FeV2Se4 (space group Cmmm) by r²SCAN -> cell volume per atom 20.2 A^3/atom
triclinic AlCo₄PSi₂ (space group P1, no. 1) by GGA-PBE -> enthalpy of formation -0.56 eV/atom
monoclinic CuPSe₄ (space group C2/c, no. 15) by DD-r2SCANH with spin-orbit coupling -> calculated energy gap 1.51 eV
tetragonal CrO₂Rb (space group I4̄2d, no. 122) by r²SCAN -> cell volume per atom 16.4 A^3/atom
rhombohedral AlF₃ (space group R32, no. 155) by r²SCAN -> enthalpy of formation -3.84 eV/atom; vs experiment: AlF3 (trigonal, R-3c): formation enthalpy -1510 kJ/mol, or -3.913 eV/atom (298.15 K)
YbHf2Ta3Ge3 (space group I4/mmm) by r²SCAN -> enthalpy of formation -0.60 eV/atom
orthorhombic BHf₂Ir₄Os₂ (space group Imm2, no. 44) by r²SCAN -> density 19.35 g/cm3, energy relative to competing phases 25 meV atom⁻¹, cohesive energy per atom 7.80 eV/atom, DOS at the Fermi level 0.33 per eV per atom
monoclinic O₉Sc₂Y₄ (space group C2/m, no. 12) by GGA-PBE -> magnetization M 0.00 Bohr magnetons per atom
tetragonal Ag₂AuTi (space group P4/nmm, no. 129) by r²SCAN -> magnetization M 0.00 Bohr magnetons per atom
tetragonal LiLuO₄Si (space group I4̄, no. 82) by r²SCAN -> magnetization M 0.00 Bohr magnetons per atom
orthorhombic Cu₂Sc₃Si₃Ti (space group Amm2, no. 38) by r²SCAN -> calculated energy gap 0.00 eV
K2Mn5Sb4 (space group P-4m2) by r²SCAN -> largest site-resolved magnetic moment 4.38 μ_B, Js 0.19 T, FM stabilisation energy against the most favourable competing order -274 meV per magnetic atom
hexagonal C₆CdSe₂Tl₂ (space group P6₃mc, no. 186) by r2SCAN+rVV10 -> cell volume per atom 19.1 A^3/atom
CaMg2Sb2 (space group P-3m1) by HSE06 -> calculated energy gap 1.31 eV
Na2NiTi5O12 (space group Pm) by r2SCAN+rVV10 -> density 3.58 g/cm3, energy relative to competing phases 43 meV atom⁻¹, cohesive energy per atom 6.24 eV/atom
hexagonal GeLaPt (space group P6̄2m, no. 189) by r²SCAN -> enthalpy of formation -1.18 eV/atom
rhombohedral Cr₂NbS₆Y (space group R3̄, no. 148) by r2SCAN+rVV10 -> density 3.91 g/cm3, energy relative to competing phases 139 meV atom⁻¹, cohesive energy per atom 5.06 eV/atom
hexagonal BNi₃P₂Ta₃ (space group P6̄2m, no. 189) by r²SCAN -> density 11.96 g/cm3, cohesive energy per atom 6.36 eV/atom, DOS at the Fermi level 0.55 per eV per atom
LiNi3 (space group Pm-3m) by r²SCAN -> largest site-resolved magnetic moment 0.62 μ_B, Js 0.45 T, abs((N_↑ − N_↓)/(N_↑ + N_↓)) at EF 63 %, FM stabilisation energy against the most favourable competing order 51 meV per magnetic atom
monoclinic FeGe₂I₆ (space group C2/m, no. 12) by r2SCAN+rVV10 -> cell volume per atom 35.7 A^3/atom
CuCr2O4 (space group Fd-3m) by GGA-PBE -> cell volume per atom 10.4 A^3/atom; vs experiment: CuCr2O4 (I41/amd): volume 10.10 Å³/atom (293 K, diffraction)
hexagonal Bi₃MgSm₅ (space group P6₃/mcm, no. 193) by GGA-PBEsol (remark: 4f moments left out) -> magnetization M 0.00 Bohr magnetons per atom
rhombohedral BiGa₂Ni₂Zn (space group R3̄m, no. 166), spin-restricted by r²SCAN -> density 8.41 g/cm3, cohesive energy per atom 3.38 eV/atom, DOS at the Fermi level 0.33 per eV per atom
rhombohedral As₂BiI₃Te₃ (space group R3, no. 146) by r2SCAN+rVV10 -> cell volume per atom 34.4 A^3/atom
orthorhombic BaO₄Sb₂ (space group Pccn, no. 56) by HSE06 -> calculated energy gap 2.52 eV
orthorhombic AgCl₄Cs₂ (space group Cmmm, no. 65) by r2SCAN with spin-orbit coupling -> valence-band-edge spin splitting calculated with r²SCAN 0.000 meV, Rashba parameter at the VBM (r2SCAN) 0.00 eV Å, conduction-band-edge spin splitting calculated with r²SCAN 0.000 meV, CBM Rashba splitting parameter calculated with r²SCAN 0.00 eV Å, valley splitting energy at the top of the valence band with the r2SCAN meta-GGA 0.000 meV
Lu2Mn3Se6 (space group C222) by r2SCAN+rVV10 -> magnetization M 0.45 Bohr magnetons per atom
CsNa2BO3 (space group Pmmn) by r2SCAN+rVV10 -> density 4.00 g/cm3, energy relative to competing phases -25 meV atom⁻¹, cohesive energy per atom 4.73 eV/atom
tetragonal Bi₃IO₄ (space group P4/mmm, no. 123) by DD-r2SCANH with spin-orbit coupling -> DD-r2SCANH minimum direct gap minus fundamental gap 0.26 eV
LaPdSb (space group P63/mmc), no spin by GGA-PBE -> density 7.90 g/cm3, cohesive energy per atom 4.68 eV/atom, DOS at the Fermi level 0.22 per eV per atom
monoclinic F₄LuRb (space group P2₁/m, no. 11) by r²SCAN -> density 6.43 g/cm3, energy relative to competing phases 50 meV atom⁻¹, cohesive energy per atom 5.31 eV/atom
monoclinic Ba₅C₂O₁₀Sr (space group P2₁, no. 4) by r²SCAN -> density 5.65 g/cm3, energy relative to competing phases 56 meV atom⁻¹, cohesive energy per atom 5.65 eV/atom